Calculated properties

SnTiPb₂O₆ (Pmm2, orthorhombic), +1.5% biaxial strain in the (001) plane
functional: PBEsol
calculated energy band gap: 2.08 eV

Cu₃Zn₅O₈ (Cm, monoclinic), at 1 GPa
functional: rev-vdW-DF2
calculated energy band gap: 0.00 eV

hexagonal VBaSe₃, no spin
functional: PBE
calculated energy band gap: 0.00 eV

TiTa3Co8 (P-4m2), -3% biaxial strain in the (001) plane, other dimensions held
functional: PBEsol
calculated energy band gap: 0.00 eV

Sn2SbAuTe5 (P3m1)
functional: r2SCAN
calculated energy band gap: 0.00 eV

GeSi₂N₄ (P2₁/m, monoclinic), -1% uniaxial strain along [010]
functional: HSE06@PBE
calculated energy band gap: 5.32 eV

Pt₂Sn₂S₄Te₃Se, atomically thin sheet
functional: HSE03
remark: doubtful: the step to a band edge, which was taken from another method's bands, may not hold here
calculated energy band gap: 0.00 eV

Te₂MoO₉ (Cmmm, orthorhombic)
functional: HSE06@PBE
calculated energy band gap: 1.72 eV

AlAs (F-43m), on the lattice of AlP
functional: GW (G0W0@PBE)
calculated energy band gap: 1.87 eV
experiment: unstrained AlAs (F-43m): band gap 2.16 eV (298 K)

VNb₂TaO₁₀ (Pm, monoclinic)
functional: PBEsol0
calculated energy band gap: 2.82 eV

Al3PAs2 (P3m1)
functional: HSE03
calculated energy band gap: 1.88 eV

Al₅P₃AsSb (Cm, monoclinic), on the lattice of Ga5P3AsSb
functional: LDA
remark: doubtful: the gap is so narrow that the bands may be crossed or inverted
calculated energy band gap: 0.05 eV

TiZr₄HfN₆ (Cm, monoclinic)
functional: PBE
calculated energy band gap: 0.00 eV

AgPd6AuSn4 (C2/m), -2% biaxial strain in the (001) plane
functional: PBEsol
calculated energy band gap: 0.00 eV

TaBiBa₂O₆ (Amm2, orthorhombic)
functional: HSE06@PBE
calculated energy band gap: 1.69 eV
experiment: TaBiBa2O6 (R-3): band gap 3.2 eV (film, 40 nm, optical absorption)

In5Al3N8 (C2/m), +1% biaxial strain in the (010) plane
functional: HSE06@PBE
calculated energy band gap: 2.04 eV